Computed values

NaAu2N (space group P4/mmm, tetragonal) / DFT-PBEsol (remark: doubtful) / Voigt–Reuss–Hill shear modulus: 22.10 GPa / Young's modulus (Voigt–Reuss–Hill average): 59.78 GPa / elastic stiffness coefficient c11: 220.0 GPa / elastic stiffness coefficient c12: 93.01 GPa / elastic stiffness coefficient c13: 9.62 GPa / elastic stiffness coefficient c33: 72.19 GPa
NaTiNBr (space group R3m, rhombohedral), (11-20)-plane biaxial strain: +1% / CHGNet 0.3.0 (machine-learned potential) / volume per atom: 16.6 Å3/atom
TiSn3S7Se (space group P3m1) / DFT-PBE (remark: doubtful: it includes the strain energy of another functional's geometry) / formation enthalpy: -0.57 eV atom⁻¹
6H-SiC (space group P6_3mc, hexagonal), starting from P63mc structure 2 / DFT-PBEsol / formation enthalpy: -0.27 eV atom⁻¹; vs lab value: formation enthalpy -65.2 kJ/mol (6H, 298 K)
In2GaAlSb4 (space group Pm) / PET-OMat-S (machine-learned potential) (remark: without LO-TO splitting) / ω_max(Γ): 289 1/cm
alpha-PbO2-type TiO2, (100)-plane biaxial strain: +1% / GFN1-xTB (tight binding) / hole effective mass mh* harmonically averaged over directions: 1.282 m_e / E_strained − E_unstrained: 1.713 meV per atom / average in-plane stress (tensile positive): 2.999 GPa; vs lab value: unstrained TiO2 (anatase, I41/amd): hole mass 0.8 m_e
Rb4K2Mn2O5 (space group P4_2/mnm, tetragonal) / DFT-r2SCAN / highest spin magnetic moment among all atomic sites: 4.220 μ_B
KCrS2 (space group R-3m, rhombohedral), lattice parameters set to KTiS2 values / DFT-PBE / highest spin magnetic moment among all atomic sites: 2.957 μ_B; vs lab value: unstrained KCrS2 (R-3m): ordered moment 3.04 μB (powder, for Cr, neutron diffraction)
ScGaO3 (space group R32, rhombohedral), (0001)-plane biaxial strain: -1.2% / DFT-PBE / a: 5.138 Å / unit-cell parameter c: 14.24 Å / mass density: 4.980 g/cm3 / avg. NN distance rNN: 1.999 Å / smallest first-neighbour distance of oxygen: 1.971 Å / maximum distance from O to its first-shell neighbors: 2.207 Å
WMoS2Se2 (space group Pm, monoclinic), (001)-plane biaxial strain: -1% / rev-vdW-DF2 (remark: doubtful) / conduction-band effective mass: 0.50 m_e
Rh3Se8 (space group R-3, rhombohedral) / MACE-MPA-0 (machine-learned potential) / volume per atom: 20.3 Å3/atom; vs lab value: volume 19.54 Å³/atom (diffraction)
CsSr4 (space group R-3m, rhombohedral) / DFT-PBEsol / formation enthalpy: 0.07 eV atom⁻¹
CuZnO2 (space group P3m1, trigonal), sheared by +3.38% between the [1-100] and [0001] axes / optB88-vdW+U / DOS within ~0.4 eV of EF: 0.626 states/eV per atom
SiGe (space group P6_3/mmc, hexagonal) / DFT-r2SCAN / volume per atom: 17.9 Å3/atom
K4PCl (space group R-3m) / PET-OMAD-S (machine-learned potential) / bulk modulus K: 10 GPa
K3NbO8 (space group I-42m, tetragonal), (110)-plane biaxial strain: +1% / DFT-PBEsol (remark: doubtful) / hole effective mass mh* harmonically averaged over directions: 3.600 m_e